compound, symmetry, case, method, remark, result, lab value
Y2Ge2Te5, P-3m1, -, rVV10, -, frequency of the lowest Γ-point optical mode (negative values denote imaginary frequencies) -44.46 cm⁻¹, -
Hf2ZrCN2, I4/mmm, (001)-plane biaxial strain: -1.6%, GGA-PBE, -, theoretical band-gap energy 0.00 eV, -
OsRuAl4, C2/m, +3.6% shear strain between [010] and [100], GGA-PBEsol, -, frequency of the lowest Γ-point optical mode (negative values denote imaginary frequencies) 129.9 cm⁻¹, -
PbSrZrSnO6, F-43m, -, rVV10, -, theoretical band-gap energy 3.06 eV, -
Ca2CrNiO6, P4/mmm, -, GGA-PBEsol, -, volume per atom 10.2 Å^3/atom, -
W3Mo3Co7, R3m, -, LAK, -, net magnetic moment μ 0.99 μB/atom, -
SrBeTiPb2, P4/nmm, +0.75% biaxial strain in the (001) plane, GGA-PBE, -, ρ 7.368 g/cm^3; average nearest-neighbor distance ⟨dNN⟩ 2.864 Å, -
InAlAsSb, P3m1, (10-10)-plane biaxial strain: -0.75%, SevenNet-0 (machine-learned potential), -, energy difference ΔE with respect to the unstrained lattice 0.773 meV atom⁻¹; direction-averaged in-plane stress σip (positive for tension) -0.558 GPa, -
Hf3Si5C4Ge4, Pm, -, GGA-PBE, doubtful: it includes the strain energy of another functional's geometry, E_form 0.03 eV atom⁻¹, -
copper(I) sulfide (Cu2S), Pn-3m, -, PW91, -, theoretical band-gap energy 1.62 eV, Cu2S (phase not stated): band gap 1.2 eV (0 K)
HfSi7C8, Pm, -, optB86b-vdW, doubtful: it includes the strain energy of another functional's geometry, E_form -0.18 eV atom⁻¹, -
K2AuAs, Cmcm, (001)-plane biaxial strain: -1%, GGA-PBE, doubtful, hole effective mass (harmonic mean over directions) 1.340 m_e, -
cubic PbHfO3, Pm-3m, -, PBE+rVV10L, without LO-TO splitting, highest optical phonon frequency at Γ 562 cm⁻¹, -
Al2SeS, P-6m2, -, PET-MAD-S 1.6+D3(BJ) (machine-learned potential), -, Voigt–Reuss–Hill shear modulus 14.25 GPa; VRH Young's modulus 35.93 GPa; second-order elastic constant C11 108.9 GPa; second-order elastic constant C12 32.78 GPa; second-order elastic constant C13 7.39 GPa; second-order elastic constant C33 14.46 GPa, -
Ti2MoCN2, P3m1, -, PET-MAD-S 1.6 (machine-learned potential), -, E_form -1.25 eV atom⁻¹, -
ZrNbN2, I41/amd, -, PET-OMAD-S (machine-learned potential), without LO-TO splitting, highest optical phonon frequency at Γ 548 cm⁻¹, -
RuIrGeSi, P4mm, "+1% biaxial strain in (001), no Poisson relaxation", DFT-LDA, -, mean density of states in a window of roughly ±0.2 eV centred on EF 0.528 states/eV per atom; average band velocity magnitude at EF 4.514 10⁵ m/s, -
MnCoNi2, Pmmm, -0.8% biaxial strain in the (001) plane, DFT-LDA, not the ground state; doubtful, energy difference ΔE with respect to the unstrained lattice 2.136 meV atom⁻¹; direction-averaged in-plane stress σip (positive for tension) -4.074 GPa, -
Tl6TeO6, R-3, -, GGA-PBE, -, a 9.724 Å; c lattice constant 11.20 Å; ρ 7.875 g/cm^3; average nearest-neighbor distance ⟨dNN⟩ 2.177 Å; minimum first-shell distance around O 1.976 Å; d_max from O to its first coordination shell 1.976 Å, -
gaspéite (nickel carbonate), -, -, GGA-PBEsol, -, largest local spin magnetic moment μ_spin 1.509 μ_B, "ordered moment 1.9 μB (for Ni, at 4.5 K, by neutron diffraction, on a powder)"
TiMo3Fe8, P3m1, [0001] axis strained uniaxially by -1.5%, r²SCAN, -, theoretical band-gap energy 0.00 eV, -
NaH2As3O9, P-1, (001)-plane biaxial strain: +1%, GGA-PBEsol, -, volume per atom 11.9 Å^3/atom, unstrained NaH2As3O9 (P-1): volume 11.56 Å³/atom (diffraction)
K4TeO5, P-1, -, SevenNet-0 (machine-learned potential), without LO-TO splitting, highest optical phonon frequency at Γ 638 cm⁻¹, -
TiPdSi4, Amm2, at the lattice parameters of TiNiSi4, GGA-PBEsol, -, average nearest-neighbor distance ⟨dNN⟩ 2.506 Å; avg. NN distance at the Pd site (10 neighbors) 2.599 Å, -
rock-salt indium arsenide, Fm-3m, -, r2SCAN+SOC, -, volume per atom 22.9 Å^3/atom, InAs (F-43m): volume 27.79 Å³/atom (diffraction)
Li2RhAl, F-43m, -, GGA-PBEsol, -, mean density of states in a window of roughly ±0.2 eV centred on EF 0.328 states/eV per atom; average band velocity magnitude at EF 7.884 10⁵ m/s, -
HgMgTe2, R3m, -, r²SCAN, -, volume per atom 34.6 Å^3/atom, -
Fe2P-type Pt2Ge, P-62m, "uniaxial ε_[1-100] = +2.25%, ε⊥ = 0", DFT-LDA, -, mean density of states in a window of roughly ±0.2 eV centred on EF 0.229 states/eV per atom, -
AuGaTe2, P-3m1, -, DFT-LDA, -, volume per atom 23.6 Å^3/atom, -
2H-tungsten ditelluride, -, -, DFT-LDA, -, theoretical min. direct gap 0.999 eV, -
nickel monoboride (NiB), P6_3/mmc, (0001)-plane biaxial strain: +2%, GGA-PBEsol, -, lattice strain Δd/d0 of the (0001) planes -2.208 %, -
GeSi3C3Sn, P3m1, -, rev-vdW-DF2, -, E_form -0.01 eV atom⁻¹, -